DFT results

formula, symmetry, theory, volume [Å3/atom], lab value
monoclinic Mo2 S2 Sb1, "P21/m, no. 11", r2SCAN meta-GGA, 19.2, volume = 18.68 Å³/atom (diffraction)
BiInO3, Pnma, r2SCAN+rVV10, 13.6, volume = 13.99 Å³/atom (diffraction)